Compound  Space group  Case  Theory  Remark  Result  lab value
SnGe6Si  P3m1, No. 156  -  DFT (r2SCAN)  -  volume 23.9 Å³ per atom  -
MgGeN2  R3m, No. 160  -  DFT-PBE  -  volume 12.3 Å³ per atom  -
ZnPtF6  R-3, No. 148  [11-20] axis strained by +1%, remaining dimensions unchanged  DFT-PBEsol  -  mean distance to the nearest neighbour 1.952 Å; shortest distance from Zn to its first shell of neighbours 2.018 Å; longest distance from Zn to its first shell of neighbours 2.026 Å  -
LaNbO4  P-4m2, No. 115  -  B3LYP  -  calculated smallest direct gap 3.628 eV  LaNbO4 (C2/c): optical gap = 4.35 eV (from a fit that allows for excitons, at an unstated temperature, by diffuse reflectance, on a powder)
Na3SrYSe4  P-43m, No. 215  -  DFT-PBE  without LO-TO splitting  highest zone-center phonon frequency 230 cm⁻¹  -
CuPt-type InGaAs2  -  -  DFT (LDA)  -  volume 24.9 Å³ per atom  -
PrNiSn3  Cmcm, No. 63  -  DFT-PBE  -  formation energy -0.39 eV per atom  -
PbTiCl6  R3, No. 146  -  vdW-DF2  -  shear modulus (Hill average) 6.91 GPa; Young's modulus (Hill average) 18.79 GPa; elastic constant C11 30.86 GPa; elastic constant C12 20.93 GPa; elastic constant C13 15.39 GPa  -
CdS  F-43m, No. 216  at the lattice parameters of CdSe  DFT-PBE  doubtful  mean electronic relative permittivity 6.908; long-wavelength refractive index (mean over directions) 2.628  unstrained CdS (wurtzite, P63mc): electronic permittivity = 5.4, refractive index = 2.529
GaAlNP  Pmm2  +1% uniaxial strain along [100]  DFT (LDA)  -  calculated band gap 0.00 eV  -
TiNbS2Se2  P-6m2, No. 187  at 1.5 GPa  WC  -  calculated band gap 0.00 eV  -
GaB5As6  Pmm2, No. 25  -  DFT (LDA)  -  volume 14.5 Å³ per atom  -